DFT results

| crystal | space group | system | functional | remark | result | measured |
|---|---|---|---|---|---|---|
| NaCsGeF6 | F-43m | - | PET-MAD-S 1.6 (machine-learned potential) | - | Hill shear modulus 11.01 GPa; Young's modulus (Voigt–Reuss–Hill average) 29.35 GPa; elastic stiffness constant C11 38.39 GPa; elastic stiffness constant C12 24.84 GPa; elastic stiffness constant C44 15.24 GPa; polycrystalline Poisson's ratio ν (Hill average) 0.333 | - |
| Ba3HfSn2O9 | P4/mmm | - | MACE-MPA-0 (machine-learned potential) | without LO-TO splitting | highest phonon wavenumber at q = 0 (without LO–TO splitting) 667 cm-1 | - |
| AgInS2 (silver indium sulfide) | P3m1 | in the unit cell of AgInSe2 | DFT (PBEsol) | doubtful | avg. Fermi velocity v_F 2.257 10⁵ m/s | - |
| ZrTi3Te4P2 | - | sheet, biaxial strain ε_∥ = +4.5% | DFT (PBEsol) | - | work function 5.23 eV | - |
| VWMoSi6 | Fmm2 | - | DFT (PBE) | - | mean density of states in a window of roughly ±0.2 eV centred on E_F 0.334 states/eV per atom | - |
| InAlO3 | R3c | - | MACE-MPA-0 (machine-learned potential) | - | V/N 10.6 Å^3/atom | - |
| CsAgF3 perovskite | I4/mcm | +1.5% biaxial strain in the (001) plane | DFT (PBE) | - | a-axis lattice constant 6.681 angstrom; unit-cell edge length c 8.676 angstrom; ρ 5.106 g/cm^3; ⟨d_NN⟩ 2.326 angstrom; min. Cs–1NN distance 3.219 angstrom; maximum first-shell bond length around cesium 3.341 angstrom | unstrained CsAgF3 (I4/mcm): a = 6.489, c = 8.52 Å (powder, X-ray diffraction) |
| cubic rubidium sulfide | - | - | B3PW91 | - | computed lowest direct band-gap energy E_dir 3.938 eV | - |